Computed values

* thorium oxysulfide (ThOS) (space group P4/nmm): HSE06 theoretical min. direct gap 2.05 eV; vs observed: band gap = 2.22 eV (single crystal, single-crystal optical absorption)
* AgPS (space group Pnma): r²SCAN+U shear modulus G 19 GPa, modulus of elasticity 51 GPa
* V3AlC2 (space group P63/mmc): r²SCAN r2SCAN electron-phonon resistivity at 300 K in the lowest-resistivity direction, including any SOC correction 18.10 uOhm cm
* CsNiAsO4 (space group R-3): Boltzmann equation in the hybrid HSE06 (remark: without scattering by spins) max/min LTC anisotropy at 300 K (DFT-HSE06 + BTE) 3.76, HSE06 Boltzmann-transport lattice thermal conductivity κ$_l$ along the poorest-conducting direction at 300 K 1.14 W m⁻¹ K⁻¹, Tr(κ$_{ph}$)/3 at 300 K at the HSE06 level 3.24 W m⁻¹ K⁻¹
* SrNiAl$_4$ (space group Cmcm): r²SCAN bulk modulus 72 GPa
* YAlN2 (space group Pmc21): G₀W₀@r²SCAN, before the exciton theoretical fundamental gap from G0W0 without electron–hole interaction 2.88 eV
* manganese gallium nitride (Mn$_3$GaN) (space group Pm-3m): r²SCAN formation energy -0.41 eV/atom
* Zr4Ga5 (space group I4/mmm), (110) surface: r²SCAN specific surface energy 1.66 J/m2